Q: What does DFT-r2SCAN give for tetragonal AgCuIn2S4 (I-42m)?
A: The calculated electronic band gap is 0.31 eV.

Task: estimate the DD-RSH-CAM result for monoclinic Zn4S2SeTe (Pm).
Answer: calculated electronic band gap 2.41 eV

Task: estimate the DFT-HSE06 result for Pb2ZnO3 (Immm).
Answer: calculated electronic band gap 1.54 eV

When unstrained Si (4-layer polytype, P63/mmc) is measured, the band gap is 1.2 eV (optical transmission).
Task: estimate the GFN1-xTB (tight binding) result for hexagonal diamond Si (P63/mmc) (+0.5% uniaxial strain along [0001]).
Answer: calculated electronic band gap 0.48 eV

Task: estimate the DFT-HSE06 result for tetragonal SnGeSi6 (P-42m) (-1.2% biaxial strain in the (001) plane).
Answer: calculated electronic band gap 0.57 eV

Task: estimate the rSCAN result for orthorhombic HfMoZrCN2 (Cmcm) (at 16 GPa).
Answer: calculated electronic band gap 0.00 eV

Q: What does TPSSh give for monoclinic La2Al2TeSe3 (Pm) (on the lattice of La2Ga2TeSe3)?
A: The calculated electronic band gap is 0.58 eV.

As measured, unstrained AgCl (Fm-3m) has a band gap of 3.2 eV (298 K).
Q: What does DFT-HSE06 give for rock-salt AgCl (Fm-3m) (-0.8% uniaxial strain along [111]) (remark: doubtful: the pseudopotential, basis or grid may have caused an error)?
A: The calculated electronic band gap is 1.76 eV.

Task: estimate the DFT-HSE06 result for tetragonal CuZnHgBSe4 (I-4).
Answer: calculated electronic band gap 1.29 eV

Task: estimate the DFT-HSE06 result for ScAl4Sb3P2 (P1).
Answer: calculated electronic band gap 1.73 eV

Task: estimate the DFT-HSE06 result for monoclinic PdNb2Se6 (C2/m) (on the lattice of PdNb2S6).
Answer: calculated electronic band gap 0.00 eV

In experiments on unstrained Cu (Fm-3m), the band gap is 0 eV (a metal, no gap).
Q: What does HISS give for fcc Cu (+1% uniaxial strain along [110])?
A: The calculated electronic band gap is 0.00 eV.

Experiment gives unstrained ZnS (4H, P63mc) a band gap of 3.85 eV.
Q: What does B1WC give for 4H-ZnS (P63mc) (+2.4% uniaxial strain along [11-20], other dimensions held)?
A: The calculated electronic band gap is 3.10 eV.

Task: estimate the DFT-HSE06 result for cubic RbLiSeO4 (F-43m).
Answer: calculated electronic band gap 5.95 eV

Task: estimate the optPBE-vdW result for Zr2RhZn (Fm-3m).
Answer: calculated electronic band gap 0.00 eV

Q: What does HSE03 give for tetragonal Na2LiGaI4 (I4/mmm)?
A: The calculated electronic band gap is 2.42 eV.

Task: estimate the DFT-HSE06 result for trigonal Al2AsSb (P3m1) (at 1.5 GPa).
Answer: calculated electronic band gap 1.04 eV

Task: estimate the DFT-HSE06 result for monoclinic HfZrAl (Pm).
Answer: calculated electronic band gap 0.00 eV

Task: estimate the DFT-r2SCAN result for tetragonal Cs2MoF5 (P4/mmm) (+0.75% biaxial strain in the (001) plane) (remark: not the ground state).
Answer: calculated electronic band gap 1.99 eV

In experiments on V2O5 (Pmmn), the band gap is 2.2 eV.
Q: What does DD-r2SCANH give for alpha-V2O5?
A: The calculated electronic band gap is 3.99 eV.

Task: estimate the DFT-r2SCAN result for rhombohedral RuAg4 (R-3m) (on the lattice of RuPt4).
Answer: calculated electronic band gap 0.00 eV

Task: estimate the DFT-HSE06 result for triclinic MgGaAlSeSTe2 (P1) (+0.5% biaxial strain in the (010) plane).
Answer: calculated electronic band gap 2.63 eV

Q: What does B3LYP give for rhombohedral Hg4CdSeTe4 (R3m) (on the lattice of Hg4ZnSeTe4)?
A: The calculated electronic band gap is 0.23 eV.

When GeS2 (amorphous) is measured, the optical gap is 3.15 eV.
Task: estimate the DD-PBE0 result for monoclinic GeS2 (P21).
Answer: calculated electronic band gap 3.20 eV